[PET-MAD-S 1.6 (machine-learned potential)] MgGeN2 (P3m1), -0.8% biaxial strain in the (0001) plane: volume = 11.8 Å³ per atom
[GGA-PBEsol] MgGeAs₂ (Pna2₁): density = 4.144 g/cm³, mean distance to the nearest neighbour = 2.470 Å, lattice constant a = 7.014 Å, lattice constant b = 8.385 Å, lattice constant c = 6.726 Å, mean distance from the As site to its 4 nearest neighbours = 2.527 Å
[vdW-DF] CdI2-type FeCl₂: net moment = 1.33 μB per atom [measured: FeCl2 (R-3m): saturation moment per atom = 1.467 μB (single crystal, in a saturating field, 4.2 K, saturation magnetisation above the metamagnetic transition)]
[GGA-PBE] YFe₃AlSi (P6₃/mmc), lattice fixed to that of YRu₃AlSi: net moment = 0.77 μB per atom
[rev-vdW-DF2] ZnSnO₂ (P4/nmm): computed band gap = 1.32 eV
[GGA-PBEsol] Ba2LaAg5Se6 (C2/m): density = 6.691 g/cm³, mean distance to the nearest neighbour = 2.718 Å, lattice constant a = 14.21 Å, lattice constant b = 4.399 Å, lattice constant c = 11.34 Å, β of the conventional cell = 92.34 °
[WC] HgZn3Se2Te2 (Pmm2) (remark: doubtful: the gap is so narrow that the bands may be inverted): hole mass (harmonic mean over directions) = 0.084 m_e
[r2SCAN0] Sc3GaN4 (Pmmm): computed band gap = 2.58 eV
[GGA-PBE] SnSi₅C₆ (P3m1), uniaxial strain ε = +4.5% along [0001]: computed smallest direct gap = 1.624 eV
[PBE+D3(BJ)] 2H-PbI₂ (P-3m1), (0001) biaxial strain, ε = -3.6%: lattice constant a = 4.395 Å, lattice constant c = 7.217 Å, density = 6.342 g/cm³, mean distance to the nearest neighbour = 3.218 Å, shortest distance from I to its first shell of neighbours = 3.218 Å, longest distance from I to its first shell of neighbours = 3.218 Å [measured: unstrained PbI2 (2H, P-3m1): a = 4.56, c = 6.98 Å; unstrained PbI2 (hexagonal, layered, P-3m1): density = 6.2 g/cm³]
[rSCAN] LaFe₃B₄O₁₂ (R32), (0001) biaxial strain, ε = +0.75% (remark: not the ground state): largest spin moment on one atom = 4.186 μB
[GGA-PBEsol] Ag₂Cu₂SeTe (P4mm), lattice fixed to that of Na₂Cu₂SeTe: density of states within about 0.2 eV of the Fermi level = 0.147 states/eV per atom
[rSCAN] AgCuCoSn (F-43m), lattice fixed to that of AgCuAuSn: density of states within about 0.2 eV of the Fermi level = 0.333 states/eV per atom, mean Fermi velocity = 7.723 10⁵ m/s, spin polarisation near the Fermi level = -26.67 %, largest spin moment on one atom = 1.784 μB
[r²SCAN] LaY₄N₅ (R-3m) (remark: without LO-TO splitting): top optical phonon = 555 cm⁻¹
[r²SCAN] rutile NiF₂ (P4₂/mnm), (001) biaxial strain, ε = +0.8%: volume = 11.1 Å³ per atom [measured: unstrained NiF2 (P42/mnm): volume = 11.11 Å³/atom (diffraction)]
[GGA-PBE] YP (Fm-3m), lattice fixed to that of YAs: mean distance to the nearest neighbour = 2.913 Å, mean distance from the P site to its 6 nearest neighbours = 2.913 Å